Simulation summary

GGA-PBE run on InAlO₃ in R3c, No. 161 finished: Voigt–Reuss–Hill shear modulus = 94.09 GPa, Hill-averaged Young's modulus = 237.8 GPa, elastic stiffness constant C11 = 350.9 GPa, elastic stiffness constant C12 = 143.4 GPa, elastic stiffness constant C13 = 81.40 GPa, elastic stiffness constant C33 = 242.3 GPa
GGA-PBE run on BaSrCd2As4O14 in P1 finished: calculated bandgap energy = 2.66 eV
GGA-PBE run on Ta₂Nb₄CN₂ in C2, No. 5, lead at the niobium position (Pb_Nb) (site 1 of 2), with 25% lead finished: density of states within about 0.4 eV of the Fermi energy = 0.473 states/eV per atom
PBE+D3(BJ) run on MgCdHgS₃ in P3m1, No. 156, indium at the mercury position (In_Hg), 1/4 substitution finished: calculated largest gap near E_F = 0.908 eV, calculated energy gap between occupied and unoccupied states = 0.000 eV
PET-OMat-S (machine-learned potential) run on ordered K₀.₅Na₀.₅H in P4/mmm, No. 123, (110) facet, slab thickness = 12.8 Å finished: E_surf = 0.09 J m⁻²
rVV10 run on WCr₂P₃ in P6̄m2, No. 187, lead at the chromium position (Pb_Cr), 1/8 substitution finished: density of states within about 0.4 eV of the Fermi energy = 0.605 states/eV per atom
optB88-vdW run on LaRhGe₃ in I4mm, No. 107, (100) facet, slab thickness = 4.5 Å (remark: doubtful: it includes the strain energy of another functional's geometry) finished: E_surf = 1.07 J m⁻²
GGA-PBEsol run on PtCu2 in I4/mmm, (100) surface, 6.9 Å film finished: E_surf = 2.10 J m⁻²
LDA run on WSSe in P3̄m1, No. 164, 2D form, number of layers: 2 finished: calculated bandgap energy = 1.32 eV; vs measured: WSSe (P3m1): optical gap = 1.9 eV (film, 1 layer, 0 K, photoluminescence)
GGA-PBEsol run on Pt2Mo-type VNi₂, (100) facet, slab thickness = 5.0 Å finished: density of states within about 0.2 eV of the Fermi energy = 1.562 states/eV per atom
GGA-PBEsol run on CoPtNi in P4/nmm, No. 129 (remark: doubtful) finished: density of states within about 0.4 eV of the Fermi energy = 2.128 states/eV per atom, spin polarisation in the vicinity of the Fermi level = -51.40 %
GGA-PBEsol run on CrMnTe₂ in R3m, No. 160, (112̄0) facet, slab thickness = 4.4 Å finished: magnetic moment per atom = 2.25 Bohr magnetons per atom
GGA-PBEsol run on CaZnF₄ in Cmmm, No. 65, (010) facet, slab thickness = 10.6 Å finished: valence band maximum below the vacuum level = 7.58 eV
GGA-PBE run on ordered Zr₀.₂₅Hf₀.₇₅O₂ in Cmmm, No. 65, (010) facet, slab thickness = 3.5 Å finished: WF = 5.80 eV
PW91 run on Ba₂LaNbO₆ in C2/m, No. 12, (010) facet, slab thickness = 6.1 Å finished: valence band maximum below the vacuum level = 4.63 eV
RPBE run on ordered Mo₀.₂₅W₀.₇₅O₃ in Im3̄m, No. 229 (remark: doubtful: it includes the strain energy of another functional's geometry) finished: formation energy referenced to the Pm3̄m phases of WO₃ and MoO₃ = 1.010 meV per atom
GGA-PBEsol run on LiFeP in P4/nmm, No. 129, cobalt at the iron position (Co_Fe), 1/8 substitution finished: energy of substitution = -0.29 eV
PBE+D3(BJ) run on ordered In₀.₅Ga₀.₅Se, 2D form finished: calculated bandgap energy = 1.81 eV
LDA run on In₄Al₂B₂Sb₃As₅ in Amm2, No. 38 finished: volume per atom = 23.9 Å3/atom
rSCAN run on 2H-AlP (remark: doubtful: it includes the strain energy of another functional's geometry) finished: formation energy = -0.77 eV/atom; vs measured: AlP (F-43m): formation enthalpy = -39.8 kcal/mol (298 K)
GGA-PBE run on ZrTiSi2 in Pmc21, neutral Ti-on-Zr antisite, 32-atom cell finished: density of states within about 0.4 eV of the Fermi energy = 0.385 states/eV per atom
GGA-PBE run on MoTe₂, neutral molybdenum vacancy defect (Vac_Mo) in a sheet, supercell size: 36 atoms, chemical potential limit: Te-rich finished: formation enthalpy = 1.68 eV
optB88-vdW run on Nb₄WCN₄ in P3m1, No. 156 finished: density of states within about 0.4 eV of the Fermi energy = 0.222 states/eV per atom
PET-MAD-S 1.6 (machine-learned potential) run on WSnS2Te2 in Imm2 finished: lowest optical-branch frequency at the BZ center (negative for an imaginary mode) = 38.84 cm⁻¹
GGA-PBE run on CsAgO in I4/mmm, No. 139, neutral hydrogen at an interstitial site (Hᵢ), 36-atom cell, μ_i = μ_i(pure element) finished: formation enthalpy = 0.75 eV
r²SCAN run on LaH₂F in P6/mmm, No. 191, neutral fluorine vacancy defect (Vac_F), 32-atom supercell finished: total magnetic moment per cell = 1 μB, largest on-site spin moment = 0.056 μB
r²SCAN+D3(BJ) run on H₅As₂PO₁₀ in P1̄, No. 2 finished: conduction-band effective mass = 0.56 m₀
PET-MAD-S 1.6 (machine-learned potential) run on TaP in I4₁md, No. 109 finished: volume per atom = 15.7 Å3/atom
r²SCAN run on ThSi₂ in I4₁/amd, No. 141 finished: a-axis length = 4.141 Å, unit-cell parameter c = 14.37 Å; vs measured: a = 4.135, c = 14.375 Å (ThSi2 type, high-temperature form)
PBEsol+D3(BJ) run on tetragonal SnO, 2D form, number of layers: 4 finished: E_vac − E_CBM = 3.94 eV; vs measured: SnO (P4/nmm): electron affinity = 3.8 eV (printed film about 4 nm thick, UPS)
SCAN run on ordered CdSe₀.₅Te₀.₅ in P3m1, No. 156, (112̄0) facet, slab thickness = 4.4 Å finished: valence band maximum below the vacuum level = 5.94 eV
HSE06@PBE run on ordered Hf₀.₅Zr₀.₅S₂ in I4̄m2, No. 119, (100) facet, slab thickness = 5.1 Å finished: calculated direct gap E_g,dir = 2.682 eV